formula & space group & system & theory & result & experiment \\
\hline
ZrCaN$_{2}$O$_{8}$ & P-3 & - & HSE12 & computed smallest direct gap 5.517 eV; hole mass (harmonic mean over directions) 1.730 m_e & - \\
AgLi2InF6 & R3 & - & GW (G0W0 from r2SCAN) & computed smallest direct gap 5.614 eV & - \\
InBi$_{2}$O$_{4}$F & C2/m & - & DFT (LDA) & computed smallest direct gap 2.250 eV & - \\
copper scandium telluride CuScTe$_{2}$ & P-4m2 & - & HSE06+D3(BJ) & computed smallest direct gap 2.608 eV & - \\
elemental nitrogen & Immm & at 3 GPa & r2SCANh & computed smallest direct gap 8.762 eV; median energy of the optical transitions 12.74 eV & N2 (Pa-3): optical gap = 8.5 eV (film, 6 K, VUV absorption) \\
Ag3CuS2 & I41/a & +1.6% biaxial strain in the (001) plane & DD-r2SCANH & computed smallest direct gap 2.013 eV; median energy of the optical transitions 4.897 eV & Ag3CuS2 (I41/amd): optical gap = 1.05 eV (at room temperature, by diffuse reflectance, on a powder) \\
Cs2HfCl4Br2 & C2/m & - & DFT-HSE06 & computed smallest direct gap 5.091 eV & - \\
C$_{6}$H$_{4}$ClNO$_{2}$ & P-1 & at 4.5 GPa & r2SCAN+D3(BJ) & computed smallest direct gap 3.460 eV & - \\